Si in No. 206, +2% biaxial strain in the (001) plane, other dimensions held | SCC-DFTB (tight binding) | energy difference ΔE with respect to the unstrained lattice: 11.07 meV/atom | mean biaxial stress (tension positive): 4.581 GPa
TiW in Pm-3m, -2.4% uniaxial strain along [111] | DFT-PBEsol | mean density of states in a window of roughly ±0.2 eV centred on EF: 1.601 states/eV per atom | avg. Fermi velocity vF: 4.596 10⁵ m/s | energy difference ΔE with respect to the unstrained lattice: 4.152 meV/atom | axial stress under uniaxial loading (tensile positive): -3.222 GPa
CoNiCu in C2, -4.5% biaxial strain in the (010) plane | r2SCAN+rVV10 | mean density of states in a window of roughly ±0.2 eV centred on EF: 0.811 states/eV per atom | spin polarization around the Fermi energy: -66.17 % | largest atomic spin magnetic moment: 1.894 μ_B
ZrO₂ in No. 137, +1% uniaxial strain along [110] | DFT-PBEsol | average lateral strain: -0.194 %
ordered Cs₀.₅Na₀.₅TaO₃ in No. 123 | DFT-PBE (remark: without LO-TO splitting) | highest optical phonon frequency at Γ: 813 cm^-1
ordered InSe₀.₈₇₅S₀.₁₂₅ in No. 156, +2.25% shear strain between [11-20] and [0001] | PBE+D3(BJ) | calculated minimum direct band gap: 0.311 eV
Ti₂Ni₂AlSb in No. 160, +1.6% biaxial strain in the (0001) plane | DFT-PBEsol | unit-cell parameter a: 4.131 Å | c-axis lattice parameter: 19.84 Å | crystal density: 6.148 g cm⁻³ | mean NN distance: 2.438 Å | shortest bond length from Ti to its first coordination sphere: 2.343 Å | longest Ti–X distance (X = first-shell neighbor): 2.965 Å
SrSnO3 in P4/mbm | GW (G0W0 from PBEsol) | calculated band gap Eg: 2.7 eV; vs experiment: SrSnO3 (Pnma): optical gap = 3.88 eV (298 K, direct allowed, undoped sample, UV-visible absorption)
fluorite-type CoSi₂, +1% uniaxial strain along [111] | GFN1-xTB (tight binding) | energy difference ΔE with respect to the unstrained lattice: 0.632 meV/atom | axial stress under uniaxial loading (tensile positive): 1.388 GPa
Nb3Mo3Co7 in R3m, +1% uniaxial strain along [0001] | DFT (r2SCAN) | calculated band gap Eg: 0.0 eV
AuAgCd2 in Fm-3m | DFT-PBE | volume per atom: 19 A^3/atom; vs experiment: volume = 18.35 Å³/atom (diffraction)
TaV₃O₈ in No. 65, +1.6% biaxial strain in the (100) plane, other dimensions held | DFT-PBE | net spin moment: 0.3 μB/atom